Simulation summary

[PET-OMat-S (machine-learned potential)] GaNi₂SrSi (I4mm, #107): compression modulus = 63 GPa
[PBE+D4] GaInN₂ (P3m1, #156): compression modulus = 147 GPa
[SevenNet-l3i5 (machine-learned potential)] ZnCuO₂ (P3m1, #156): compression modulus = 124 GPa
[r2SCAN+rVV10] simple cubic Bi (Pm-3m): compression modulus = 54 GPa [expt.: Bi (R-3m): bulk modulus 30 GPa]
[DFT (PBE)] PtLi (Pm-3m, #221): compression modulus = 110 GPa
[SevenNet-0 (machine-learned potential)] PbSi₅C₃Ge₃ (Cm, #8): compression modulus = 90 GPa
[r2SCAN meta-GGA] HfKPBr₂ (P-6m2, #187): compression modulus = 42 GPa
[DFT (PBE)] HfSiC₂ (P3m1, #156): compression modulus = 168 GPa
[LDA+U] zinc metastannate (ZnSnO₃) (R32, #155): compression modulus = 187 GPa
[MACE-MPA-0 (machine-learned potential)] CuCo₈NbTi₂ (Pmm2, #25): compression modulus = 200 GPa
[DFT (PBEsol)] CaGe2 (P63mc): compression modulus = 55 GPa
[MACE-MPA-0 (machine-learned potential)] B2 RuAl: compression modulus = 190 GPa [expt.: bulk modulus 208 GPa (polycrystal, experimental column of Table 8)]
[DFT (PBEsol)] L12 GaPt₃: compression modulus = 250 GPa
[PET-OMat-S (machine-learned potential)] Ag3AuCu2Sn2 (Amm2): compression modulus = 83 GPa
[DFT (PBE)] 2H-aluminium phosphide: compression modulus = 83 GPa [expt.: AlP (F-43m): bulk modulus 95 GPa]
[PET-OMat-S (machine-learned potential)] Ge₃Si₃N₈ (R3, #146): compression modulus = 217 GPa
[MACE-MPA-0 (machine-learned potential)] Pd₂Co₅Fe (P3m1, #156): compression modulus = 172 GPa
[DFT-LDA] Pb₃BrI₅ (P3m1, #156): compression modulus = 17 GPa
[PET-MAD-S 1.6+D3(BJ) (machine-learned potential)] In₂Sc₃Y₂N₇ (Imm2, #44): compression modulus = 183 GPa
[SevenNet-l3i5+D3(BJ) (machine-learned potential)] GaInS₂ (P6₃mc, #186): compression modulus = 38 GPa
[r2SCAN meta-GGA] wurtzite silicon carbide, hexagonal wurtzite as starting point: compression modulus = 228 GPa [expt.: SiC (β, F-43m): bulk modulus 220 GPa]
[RPBE] Au₂NaN (P4/mmm, #123): compression modulus = 53 GPa
[PET-OMAD-S (machine-learned potential)] gamma-titanium aluminide (P4/mmm, #123), at the lattice parameters of TiGa: compression modulus = 126 GPa [expt.: unstrained TiAl (γ, P4/mmm): bulk modulus 111 GPa]
[Stillinger-Weber (force field)] Zn₃Cd₄Se₇ (Imm2, #44): compression modulus = 61 GPa
[DFT (PBE)] sodium lanthanum titanate (NaLaTi₂O₆) (Fm-3m, #225): compression modulus = 180 GPa
[SevenNet-l3i5+D3(BJ) (machine-learned potential)] SnGeSi₂O₈ (Pm, #6): compression modulus = 244 GPa
[PET-OMAD-S (machine-learned potential)] ZnHgSSe (R3m, #160): compression modulus = 59 GPa
[DFT (PBEsol)] B2 nickel monoaluminide: compression modulus = 174 GPa [expt.: bulk modulus 158 GPa]
[PET-OMat-S (machine-learned potential)] FeTiO₄ (C222, #21): compression modulus = 142 GPa
[PET-OMat-S (machine-learned potential)] InTaScC (P-6m2, #187): compression modulus = 116 GPa
[PET-OMat-S (machine-learned potential)] ZrTa2W3C6 (Cm): compression modulus = 307 GPa
[PET-OMat-S (machine-learned potential)] Ir3Co2Al5 (C2/m): compression modulus = 204 GPa